DFT results

At the r2SCAN+U, harmonic level, BaMnO$_3$ [P6$_3$mc] (remark: without LO-TO splitting) shows a top zone-centre optical mode of 667 cm^-1. Experiment gives it a highest zone-centre phonon of 660 cm⁻¹ (single crystal, 295 K, Raman).
According to vdW-DF-cx, rock-salt BaO (remark: without LO-TO splitting) has a top zone-centre optical mode of 101 cm^-1. When BaO (Fm-3m) is measured, the highest zone-centre phonon is 146 cm⁻¹ (infrared TO mode).
At the AM05 level, T′-Nd2CuO4 [I4/mmm] (remark: without LO-TO splitting) shows a top zone-centre optical mode of 507 cm^-1. Experiment gives it a highest zone-centre phonon of 510 cm⁻¹ (single crystal, 300 K, infrared reflectance).
At the GGA-PBEsol level, anti-ReO3 Cu$_3$N (remark: without LO-TO splitting) shows a top zone-centre optical mode of 672 cm^-1. Measurements on Cu3N (cubic anti-ReO3, Pm-3m) find a highest zone-centre phonon of 629.1 cm⁻¹ (film, FTIR reflectivity and transmissivity).
According to vdW-DF2, wurtzite BeO [P63mc] (remark: without LO-TO splitting) has a top zone-centre optical mode of 872 cm^-1. When it is measured, the highest zone-centre phonon is 1097 cm⁻¹ (bromellite, Raman).
At the r2SCAN-L level, gamma-CuBr [F$\bar{4}$3m] (remark: without LO-TO splitting) shows a top zone-centre optical mode of 126 cm^-1. Experiment gives it a highest zone-centre phonon of 138 cm⁻¹ (single crystal, 80 K, Raman).
At the optB88-vdW level, WOCl$_4$ [I4] (remark: without LO-TO splitting) shows a top zone-centre optical mode of 770 cm^-1.
At the revTPSS level, tetragonal Na$_3$PS$_4$ (remark: without LO-TO splitting) shows a top zone-centre optical mode of 550 cm^-1. In the lab, it shows a highest zone-centre phonon of 570 cm⁻¹ (powder, 100 K, Raman).